First-principles data

[HSE06@PBE] GeS, two-dimensional (2D) nanosheet, ε_biax = +2.4% in plane: ionization potential = 5.21 eV
[MACE-MPA-0 (machine-learned potential)] Ta4Co7Ge6 (Im-3m): bulk modulus = 200 GPa
[PBE] Hf4Ru2BN (P-3m1): density = 12.69 g/cm³, mean distance to the nearest neighbour = 2.434 Å, lattice constant a = 3.201 Å, lattice constant c = 13.87 Å, mean distance from the Ru site to its 12 nearest neighbours = 2.981 Å
[PBEsol] Mn4HgPb (P-6m2), +1.2% biaxial strain in the (10-10) plane: lattice constant c = 5.525 Å, density = 10.50 g/cm³, mean distance to the nearest neighbour = 2.630 Å, shortest distance from Hg to its first shell of neighbours = 2.624 Å, longest distance from Hg to its first shell of neighbours = 2.953 Å, strain normal to the (10-10) plane = -0.867 %
[PET-OMat-S (machine-learned potential)] TiTaSi4 (F222), [100] axis strained by +4.5%, remaining dimensions unchanged: energy relative to the unstrained cell = 26.59 meV/atom, uniaxial stress, positive in tension = 12.25 GPa
[vdW-DF-C09] Sr2TiSnO6 (P4/mmm): calculated band gap = 1.92 eV
[GFN1-xTB (tight binding)] Sn4GeSi7 (Pm): bulk modulus = 73 GPa
[r2SCAN] FeNiB2 (Amm2), uniaxial strain ε = +1% along [010]: magnetic moment = 0.36 μB/atom
[PBEsol] CaO2 (I4/mmm): electron effective mass = 1.37 m_e
[PET-OMAD-S (machine-learned potential)] NaCdSb (P4/nmm): shear modulus (Hill average) = 12.24 GPa, Young's modulus (Hill average) = 32.17 GPa, elastic constant C11 = 61.33 GPa, elastic constant C12 = 13.33 GPa, elastic constant C13 = 16.52 GPa, elastic constant C33 = 46.11 GPa
[PBEsol] YBi2O4Cl (P4/mmm), uniaxial strain ε = +2.25% along [001]: volume = 16.8 Å³/atom [expt.: unstrained YBi2O4Cl (P4/mmm): volume 16.46 Å³/atom (diffraction)]
[PET-OMat-S (machine-learned potential)] Hg4S2SeTe (P3m1): elastic constant C44 = 11.66 GPa, Poisson's ratio (Hill average) = 0.353, longitudinal speed of sound in a polycrystal = 2.849 km/s, transverse speed of sound in a polycrystal = 1.359 km/s, elastic Debye temperature = 145.9 K
[EAM (force field)] α-Zr, (10-10) biaxial strain, ε = -1.5%: energy relative to the unstrained cell = 4.995 meV/atom, mean in-plane stress, positive in tension = -2.294 GPa
[PBE] Cd3Be3SSe5 (P3m1), (0001) biaxial strain, ε = -1.5%: volume = 22.1 Å³/atom
[HSE06@PBE] KSrCO3F (P-6m2): calculated smallest direct gap = 5.953 eV [expt.: optical gap 6.36 eV (single crystal, UV transmission cut-off wavelength)]
[PBEsol] MgSnCSe (R3m): formation energy = 0.40 eV/atom